DFT (LDA) run on RuNi3 (Pmmn), (100) surface, 8.2 Å film (remark: doubtful: it includes the strain energy of another functional's geometry) finished: surface energy σ = 2.5 J m-2
DFT-r2SCAN run on Pd₂GeSi (Pmc2₁, #26) finished: calculated energy band gap = 0.0 eV
rev-vdW-DF2 run on Sn₃SSe₅ (Cm, #8), freestanding sheet, 1L nanosheet (remark: doubtful: it includes the strain energy of another functional's geometry) finished: ΔE_f = -0.3 eV atom⁻¹
DFT-PBEsol run on Al₂BAs₃ (P3m1, #156), (112̄0) facet, 7.7 Å thick finished: ionization potential (IP) = 5.2 eV
DFT-PBE run on Al₂In₃P₅ (Imm2, #44), neutral vacancy on the Al sublattice (V_Al), calculated in a cell of 30 atoms (remark: doubtful: the moment doesn't fit the electron count, so bands are partly filled on this k-mesh) finished: total magnetic moment per cell = 1.336 Bohr magnetons, maximum local spin moment = 0.192 Bohr magnetons
DFT-PBE run on MoReS2Te2 (Cm), sheet, 1 layer finished: mean density of states in a window of roughly ±0.2 eV centred on E_F = 0.439 states/eV per atom
DFT-r2SCAN run on CV2 (P-3m1), under +2.25% of biaxial strain in the (0001) plane finished: mean density of states in a window of roughly ±0.4 eV centred on E_F = 0.584 states/eV per atom
DFT-PBEsol run on Ga₂NiPt (P4/mmm, #123) finished: ΔE_f = -0.4 eV atom⁻¹
PET-OMat-S (machine-learned potential) run on Al₅GaAs₅P (Pmm2, #25) finished: bulk modulus B_0 = 68 GPa
HSE06@PBE run on PtS (P4₂/mmc, #131), neutral S on the Pt site (S_Pt), 32-atom simulation cell, -1% equibiaxial strain parallel to (001) finished: calculated maximum gap around the Fermi energy = 1.200 eV, calculated electronic gap between occupied and empty levels = 1.200 eV; vs experimental value: undoped PtS (P42/mmc): optical gap = 1.4 eV (at an unstated temperature, by diffuse reflectance)
PET-OMat-S (machine-learned potential) run on ScInS₃ (P6₃/mmc, #194) finished: average volume per atom = 24 Å^3/atom
SevenNet-l3i5 (machine-learned potential) run on MoTaS₂Te₂ (P6̄m2, #187), Sb at the Mo position (Sb_Mo), 1 in every 4 substituted (remark: doubtful: it includes the strain energy of another functional's geometry) finished: substitution energy = 2.5 eV